DFT results

compound & space group & system & theory & remark & computed band gap E$_g$ [eV] & observed \\
\hline
rhombohedral Mg$_5$S$_4$Te & R3m & - & rVV10 & - & 1.1 & - \\
orthorhombic CdAsP & I2$_1$2$_1$2$_1$ & - & GW (G₀W₀@PBE) & - & 0.9 & - \\
tetragonal Rb$_2$SeCl$_4$IBr & I4mm & +2.25% shear strain between [100] and [001] & HSE06 hybrid DFT & - & 2.4 & - \\
orthorhombic Lu$_2$ZnSb & Amm2 & - & r2SCAN meta-GGA & - & 0.0 & - \\
hexagonal V$_4$AuC$_2$P & P$\bar{6}$m2 & on the lattice of Ta4AuC2P & HSE06 hybrid DFT & - & 0.0 & - \\
rhombohedral LuOH & R$\bar{3}$m & - & OFR2 & - & 2.8 & - \\
tetragonal MgSnHg$_2$S$_4$ & I$\bar{4}$2m & - & r2SCAN meta-GGA & - & 0.7 & - \\
MgCd4Se5 & R3m & -2.4% biaxial strain in the (0001) plane & HSE06 hybrid DFT & - & 1.7 & - \\
monoclinic Hf$_3$ZrSe$_8$ & C2/m & - & optB88-vdW & doubtful: the gap is so narrow that the bands may be crossed or inverted & 0.1 & - \\
rhombohedral InSbNAs & R3m & on the lattice of InGaNAs & DFT-LDA & - & 0.0 & - \\
rhombohedral Ra$_2$LaBiO$_6$ & R$\bar{3}$ & - & optB88-vdW & - & 2.0 & - \\
tetragonal ZrMo$_5$Ge$_2$ & P$\bar{4}$m2 & - & HSE06 hybrid DFT & - & 0.0 & - \\
monoclinic AlIn$_3$Si$_2$S$_2$ & C2 & - & DFT (PBEsol) & - & 0.9 & - \\
MgAl2Se4 & I-42m & +3% biaxial strain in the (001) plane & QSGW & - & 3.9 & - \\
monoclinic K$_3$NaTe$_4$O$_{10}$ & Pm & - & DSH & - & 5.2 & - \\
ThSi2-type YSi2 & I41/amd & +1.5% biaxial strain in the (001) plane & HSE06 hybrid DFT & - & 0.0 & unstrained YSi2 (phase not stated): band gap 0 eV (metallic, no gap) \\
rhombohedral BaSb$_2$Al$_2$O$_7$ & R32 & +2.4% uniaxial strain along [11-20] & TPSSh & - & 4.2 & - \\
rhombohedral BaCa$_3$Ge$_8$ & R32 & on the lattice of BaCa3Si8 & rev-vdW-DF2 & - & 0.0 & - \\
tetragonal Cs$_5$CuO$_2$Te & P4/mmm & at 1 GPa & TPSSh & - & 1.8 & - \\
orthorhombic Ti$_6$C & Cmmm & - & HSE06 hybrid DFT & - & 0.0 & - \\
MnP-type PtGe & Pnma & - & HSE12s & - & 0.0 & band gap 0 eV (B31, a metal, no gap) \\
ferroelectric LiNbO$_3$ & R3c & at 12 GPa & r2SCAN meta-GGA & - & 4.1 & LiNbO3 (R3c) at ambient pressure: band gap 3.88 eV (UV absorption edge) \\
alpha-GeSe & Pnma & - & GW (G₀W₀@PBE) & - & 1.3 & band gap 1.08 eV (indirect) \\
tetragonal Zr$_2$AgAl & I4/mmm & on the lattice of Zr2ZnAl & HSE12s & - & 0.0 & - \\
monoclinic NaAg$_3$Sr$_2$S$_4$ & Cm & - & HISS+SOC & - & 2.7 & - \\
monoclinic Sb$_4$S$_4$I$_3$Cl & Cm & - & HSE06+D3(BJ) & - & 1.6 & - \\
monoclinic RhPt$_5$ & C2/m & - & BLYP & - & 0.0 & - \\
monoclinic ScSb$_2$Se$_2$S$_2$Br & C2/m & - & DD-r2SCANH & - & 2.0 & - \\
tetragonal MoWO$_4$ & P$\bar{4}$2$_1$m & - & PBEsol+DMFT & - & 0.0 & - \\
Y₄BNS₂ & #10 & - & HSE06 hybrid DFT & - & 0.0 & - \\
orthorhombic Hf$_2$CuAg & Cmm2 & - & r2SCAN+rVV10+SOC & - & 0.0 & - \\
cubic MgCd$_3$S$_4$ & P$\bar{4}$3m & - & HSE06 hybrid DFT & - & 2.7 & - \\